According to hybrid DFT (HSE06), a (11-20)-oriented surface of ordered Cd<sub>0.8</sub>Zn<sub>0.2</sub>Se [#160] (6.3 Å thick layer) has an ionization potential (IP) of 6.2 eV.
At the HISS level, a (11-20)-oriented surface of ordered In<sub>0.6</sub>Ga<sub>0.4</sub>As<sub>0.8</sub>Sb<sub>0.2</sub> [#160] (8.5 Å thick layer) shows an ionization potential (IP) of 5.5 eV.
According to HISS, a free-standing 2D crystal of SrPb<sub>2</sub>O<sub>2</sub>Cl<sub>2</sub> [#12] (3 ML) has an ionization potential (IP) of 7.0 eV.
According to HISS, the (010) surface of LaCoN3 [C2/m] (4.0 Å film) has an ionization potential (IP) of 3.9 eV.
According to HSE06+D3, a sheet of CdAlCl4 [P-1] (2 layers) has an ionization potential (IP) of 7.0 eV.
At the DFT (PBEsol) level, the 2H-barium nickel trioxide(11-20) surface (11.2 Å thick film) shows an ionization potential (IP) of 4.7 eV.
At the BEEF-vdW level, a (110)-oriented surface of CdF<sub>2</sub> [#136] (14.5 Å thick layer) shows an ionization potential (IP) of 8.4 eV. Measurements on CdF2 (Fm-3m) find an ionisation energy of 11.7 eV (photoemission threshold, Ar-sputtered and annealed surface, UPS).
According to HSE12, the (110) surface of Rb3TaSe2Po2 [Fmm2] (21.2 Å film) has an ionization potential (IP) of 5.4 eV.
At the HISS level, the (010) surface of NaAuSe2 [P21/c] (4.2 Å film) shows an ionization potential (IP) of 5.7 eV.
According to hybrid DFT (HSE06), the (010) surface of RhAsS [Pca21] (17.3 Å film) has an ionization potential (IP) of 5.3 eV.
At the DFT (PBEsol) level, a (10-11)-oriented surface of BaBi<sub>2</sub>O<sub>6</sub> [#162] (7.4 Å thick layer) shows an ionization potential (IP) of 6.5 eV.
According to DFT (PBEsol), a (11-20)-oriented surface of ordered Cd<sub>0.75</sub>Hg<sub>0.25</sub>S<sub>0.5</sub>Te<sub>0.5</sub> [#156] (4.4 Å thick layer) has an ionization potential (IP) of 5.6 eV.
According to DFT (r2SCAN), a (100)-oriented surface of Cs<sub>2</sub>AuH<sub>5</sub> [#107] (6.2 Å thick layer) has an ionization potential (IP) of 3.2 eV.
According to r2SCAN+D3(BJ), a free-standing 2D crystal of PtTeSe<sub>4</sub> [#2] (2 ML) has an ionization potential (IP) of 5.1 eV.
At the WC level, a (110)-oriented surface of NiBiO<sub>4</sub> [#109] (4.7 Å thick layer) shows an ionization potential (IP) of 6.6 eV.
At the HSE06+D3 level, a free-standing 2D crystal of HfZrSnS<sub>6</sub> [#146] (number of layers: 1) shows an ionization potential (IP) of 7.3 eV.
According to N12, the (010) surface of Sc2S3 [C2/c] (21.7 Å film) has an ionization potential (IP) of 5.5 eV.
According to HSEsol+SOC, a (101)-oriented surface of LaZnPO [#129] (3.6 Å thick layer) has an ionization potential (IP) of 4.4 eV.
At the rev-vdW-DF2 level, a free-standing 2D crystal of WMo<sub>2</sub>S<sub>4</sub>Te<sub>2</sub> [#8] (2 ML) shows an ionization potential (IP) of 5.1 eV.
According to hybrid DFT (HSE06), a (10-10)-oriented surface of Zn<sub>3</sub>Se<sub>2</sub>Te [#186] (7.1 Å thick layer) has an ionization potential (IP) of 5.7 eV.
At the DFT (PBEsol) level, a (100) slab of Cd<sub>2</sub>HgTe<sub>3</sub> (~14 Å thick ({11-20} of the parent hexagonal lattice), outermost Te replaced by S) shows an ionization potential (IP) of 5.5 eV.
According to PBEsol+D3, a free-standing 2D crystal of CdSn<sub>2</sub>I<sub>6</sub> [#12] (2 ML) has an ionization potential (IP) of 5.7 eV.
According to DFT-LDA, a (100)-oriented surface of ordered Ga<sub>0.2</sub>Al<sub>0.8</sub>As [#119] (6.0 Å thick layer) has an ionization potential (IP) of 5.4 eV.
According to hybrid DFT (HSE06), a (100)-oriented surface of HgP<sub>2</sub> [#33] (19.6 Å thick layer) has an ionization potential (IP) of 5.1 eV.
At the TASK level, a free-standing 2D crystal of ZrSe<sub>2</sub> [#186] (4 ML) (remark: doubtful) shows an ionization potential (IP) of 6.1 eV. Experiment gives ZrSe2 (P-3m1) an ionisation energy of 6.12 eV (single crystal, (001) face, photoemission).
At the DFT-LDA level, a (11-20) film of HgGeS (about 9 Å thick) shows an ionization potential (IP) of 4.9 eV.
At the LAK level, a (001)-oriented surface of rutile HfO<sub>2</sub> [#136] (4.8 Å thick layer) shows an ionization potential (IP) of 5.1 eV.
According to rev-vdW-DF2, the (100) surface of arsenopyrite-type RhP2 [P21/c] (10.6 Å film) has an ionization potential (IP) of 5.5 eV.
According to r2SCAN+D4, a free-standing 2D crystal of InGa<sub>5</sub>Te<sub>4</sub>S<sub>2</sub> [#8] (number of layers: 1) (remark: doubtful) has an ionization potential (IP) of 5.6 eV.
At the r2SCAN+D3(BJ)-ATM level, a (101)-oriented surface of Cs<sub>2</sub>TeCl<sub>4</sub>I<sub>2</sub> [#139] (6.3 Å thick layer) shows an ionization potential (IP) of 6.0 eV.
According to HSE06+D3, a sheet of GaGeSe [R-3m] (2 layers) has an ionization potential (IP) of 5.4 eV.
At the HSEsol level, a free-standing 2D crystal of GeO [#29] (number of layers: 1) shows an ionization potential (IP) of 6.6 eV.